When the KBrF₆ (11-20) surface (R-3, rhombohedral) (11.3 Å film) is calculated with DFT-PBEsol, the E_vac − E_VBM is 8.53 eV. We ran HSE06@PBE on the Mg₃SSe₂ (10-10) surface (P-3m1, trigonal) (9.8 Å film) and found that its E_vac − E_VBM is 4.98 eV. We ran DFT-PBEsol on the In₂Al₂N₃As (010) surface (Cm, monoclinic) (3.5 Å film) and found that its E_vac − E_VBM is 5.39 eV. When a nanosheet of SnPtS₄ (P2/m, monoclinic) (3 layers) is calculated with DFT-PBE, the E_vac − E_VBM is 5.97 eV. We ran DFT-HSE06 on the Pb₄SnTe₅ (11-20) surface (R-3m, rhombohedral) (4.5 Å film) and found that its E_vac − E_VBM is 5.02 eV. When the (110) surface of zinc-blende AlP (F-43m) (5.8 Å film) is calculated with PBE0@PBE, the E_vac − E_VBM is 6.42 eV. When the AlNbO₄ (010) surface (Pbcn, orthorhombic) (16.9 Å film) is calculated with HSE06@PBE, the E_vac − E_VBM is 7.98 eV. When the HfO₂ (100) surface (Pca2₁, orthorhombic) (10.5 Å film) is calculated with revPBE, the E_vac − E_VBM is 6.89 eV. When the ordered KCl₀.₆Br₀.₄ (100) surface (C2/m, monoclinic) (13.3 Å film) is calculated with HSE06@PBE, the E_vac − E_VBM is 7.32 eV. When the H₄NF (10-10) surface (P6₃mc, hexagonal) (3.8 Å film) is calculated with PW91, the E_vac − E_VBM is 6.69 eV. We ran DFT-PBEsol on the SrSnO₂ (010) surface (P2₁/m, monoclinic) (8.9 Å film) and found that its E_vac − E_VBM is 3.94 eV. When the ordered Sn₀.₅Si₀.₅O₂ (010) surface (Cmmm, orthorhombic) (13.0 Å film) is calculated with RPBE, the E_vac − E_VBM is 7.13 eV. We ran DFT-PBE on the (100) surface of rutile SnO2 (P42/mnm) (4.8 Å film) and found that its E_vac − E_VBM is 8.03 eV. Measurements on SnO2 (rutile, P42/mnm) find an ionisation energy of 8.5 eV. When the CsCaBr₃ (10-10) surface (P6₃/mmc, hexagonal) (20.0 Å film) is calculated with r²SCAN+D3(BJ), the E_vac − E_VBM is 6.38 eV. When the ordered GaP₀.₅Sb₀.₅ (100) surface (Pmn2₁, orthorhombic) (6.2 Å film) is calculated with PBE+D3(BJ), the E_vac − E_VBM is 5.22 eV. We ran PBE+D3(BJ) on a nanosheet of InTe (R3m, rhombohedral) (2 layers) and found that its E_vac − E_VBM is 4.99 eV.